First-principles data

TlLiCd3O4 (Cm) | M06-HF | calculated smallest direct gap: 8.514 eV
pyrite-type PtN2, under biaxial strain of +2.4% in the (001) plane | QSGW | calculated smallest direct gap: 1.881 eV
Sb2Te2Se (P21/m) | DFT-LDA (remark: doubtful: the gap is so narrow that the bands may be crossed or inverted) | calculated smallest direct gap: 0.336 eV [lab value: Sb2Te2Se (alloy, R-3m): band gap 0.24 eV (300 K, infrared transmission)]
Hf2SnSSe5 (#8) | r2SCANh | calculated smallest direct gap: 1.260 eV
MgTlO6I (#149) | revTPSS | calculated smallest direct gap: 0.771 eV
Sr3OSe2 (#164) | DD-RSH-CAM | calculated smallest direct gap: 3.952 eV
Rb2CdF2Cl2 (#139), 4.5 GPa | DFT (PBEsol) | calculated smallest direct gap: 4.262 eV
Fr2NaGaF6 (Fm-3m) | mTASK | calculated smallest direct gap: 9.559 eV
InAlPSb (#160) | HSE06 hybrid DFT | calculated smallest direct gap: 0.184 eV
CaMg2CdO4 (#65), under biaxial strain of -1.5% in the (001) plane | HSE06 hybrid DFT | calculated smallest direct gap: 4.572 eV
Ag2GaBS4 (I-4) | GW (G0W0 from r2SCAN) | calculated smallest direct gap: 2.949 eV
KLiSO4 (F-43m) | DFT (PBEsol) | calculated smallest direct gap: 4.936 eV